Formula  Space group  System  Functional  Remark  Calculated band gap [eV]  measured
Ta2Pd5Ir5  P2/c, no. 13  2 + 2 superlattice  GGA-PBEsol  -  0.00  -
Co4Ag2AlSn  P4/mmm  1 + 1 superlattice  HSE  -  0.00  -
columbite titania  -  -  HSE  -  4.13  TiO2 (Pbcn): band gap 3.18 eV (powder, nanostructure, valence-loss EELS and UV-VIS diffuse reflectance)
Mg4Co2Zn3Cd3  R-3m, no. 166  1 + 1 superlattice  r²SCAN  -  0.00  -
RbKAgP  Ama2  -  SCAN  -  1.45  -
Co4PtNi  P6/mmm, no. 191  -  r²SCAN  -  0.00  -
TaTiIr2Rh2Zn2  P-4m2  1 + 1 superlattice  OFR2  -  0.00  -
rock-salt indium(III) arsenide  -  -  HSE  -  0.00  InAs (F-43m): band gap 0.35 eV (bulk)
BaSrS6  Pc, no. 7  2 + 2 superlattice  HSE  doubtful: the cells may differ in a second way, such as a distortion that only some of them made, so their differences needn't come from the stated change  2.30  -
Fe3AlGe2  P4/mmm, no. 123  -  DFT-LDA  -  0.00  -
IrGe  Pnma, no. 62  -  HSE  -  0.00  band gap 0 eV (a metal, no gap)
RuPtCoNi2Al3  R3m, no. 160  2 + 2 superlattice  HSE  -  0.00  -